At the r²SCAN level, Cu (Fm-3m) (under an applied pressure of 4 GPa) shows a V/N of 11.2 Å³ per atom. In the lab, Cu (Fm-3m) at ambient pressure shows a volume of 11.81 Å³/atom (diffraction). According to rev-vdW-DF2, antifluorite Na₂O (under an applied pressure of 5 GPa) has a V/N of 13.0 Å³ per atom. Experimentally, Na2O (Fm-3m) at ambient pressure has a volume of 14.25 Å³/atom (diffraction). At the WC level, WHfC2 (P-6m2) shows a V/N of 13.0 Å³ per atom. At the GGA-PBEsol level, bcc Ba (uniaxial strain ∥ [111]: +1.2%) shows a V/N of 58.8 Å³ per atom. Experiment gives unstrained Ba (Im-3m) a volume of 62.50 Å³/atom (5 K, diffraction). At the rSCAN level, SnSiGe₂ (P-4m2) shows a V/N of 24.9 Å³ per atom. According to DFT-LDA, cubic perovskite BaLiF₃ (uniaxial strain ∥ [001]: +2%) has a V/N of 12.0 Å³ per atom. At the PET-MAD-S 1.6 (machine-learned potential) level, B1 MgSe shows a V/N of 20.5 Å³ per atom. At the GGA-PBEsol level, NaTl-type ZnLi shows a V/N of 13.9 Å³ per atom. In experiments on it, the volume is 15.14 Å³/atom (diffraction). According to DFT-LDA, anatase TiO₂ (under an applied pressure of 3 GPa) has a V/N of 10.9 Å³ per atom. As measured, TiO2 (I41/amd) at ambient pressure has a volume of 11.35 Å³/atom (298 K, diffraction). At the DFT-LDA level, GeSiO₄ (I-4) shows a V/N of 14.8 Å³ per atom. According to GGA-PBEsol, Sc₄NiPd₃Sb₄ (scandium nickel palladium antimonide) (P-43m) has a V/N of 20.2 Å³ per atom. According to GGA-PBE, YCu intermetallic (Pm-3m) has a V/N of 21.1 Å³ per atom. At the GGA-PBEsol level, antifluorite Na₂Te shows a V/N of 31.8 Å³ per atom. Experimentally, Na2Te (Fm-3m) has a volume of 32.42 Å³/atom (diffraction). According to GGA-PBEsol, vacancy-ordered double perovskite WCs₂Cl₆ has a V/N of 28.9 Å³ per atom. When it is measured, the volume is 29.87 Å³/atom (293 K, diffraction). According to PBE+D3(BJ), zinc-blende ZnTe has a V/N of 28.5 Å³ per atom. Measurements on ZnTe (F-43m) find a volume of 28.08 Å³/atom (diffraction). At the GGA-PBEsol level, In3P2N (I-4m2) shows a V/N of 21.7 Å³ per atom. At the PET-OMAD-S (machine-learned potential) level, zinc-blende AlP (uniaxial strain ∥ [111]: +1%) shows a V/N of 20.6 Å³ per atom. At the LAK level, TlBiS₂ (thallium bismuth sulfide) (R-3m) (under an applied pressure of 6 GPa) shows a V/N of 26.0 Å³ per atom. Experimentally, TlBiS2 (R-3m) at ambient pressure has a volume of 26.59 Å³/atom (295 K, diffraction). According to MACE-MPA-0 (machine-learned potential), ZrGeC₂ (R3m) has a V/N of 14.4 Å³ per atom. According to Stillinger-Weber (force field), zinc-blende ZnSe (under an applied pressure of 1 GPa) has a V/N of 22.4 Å³ per atom. In the lab, ZnSe (F-43m) at ambient pressure shows a volume of 22.76 Å³/atom (diffraction). According to r²SCAN, TiTaW₂ intermetallic (Cmm2) has a V/N of 16.6 Å³ per atom. At the GGA-PBEsol level, CuAl₄ intermetallic (I4/mmm) shows a V/N of 14.9 Å³ per atom. At the GGA-PBE level, rhombohedral GeTe (uniaxial strain ∥ [1-100]: -1%) shows a V/N of 29.2 Å³ per atom. In the lab, unstrained GeTe (Fm-3m) shows a volume of 27.27 Å³/atom (diffraction). According to PET-MAD-S 1.6 (machine-learned potential), c-BP (under an applied pressure of 5 GPa) has a V/N of 11.4 Å³ per atom. When BP (F-43m) at ambient pressure is measured, the volume is 11.77 Å³/atom (diffraction).